ordered In0.5Al0.5P (R3m), +3% (11-20) biaxial strain; hybrid DFT (HSE06); computed smallest direct gap 1.696 eV; vs observed: In0.5Al0.5P (zincblende random alloy, F-43m): smallest direct gap = 2.6 eV (film, low-temperature optical absorption)
Mg2 Pb1 S2 Se1 (Cmc2_1); OFR2; computed band gap 2.06 eV
half-Heusler TiPdGe, -1.5% (110) biaxial strain; WC; computed smallest direct gap 1.371 eV
As1 Ta3 (Pm-3n), cell parameters taken from V3As; DFT (PBEsol) (remark: without LO-TO splitting); highest zone-center phonon frequency 357 cm-1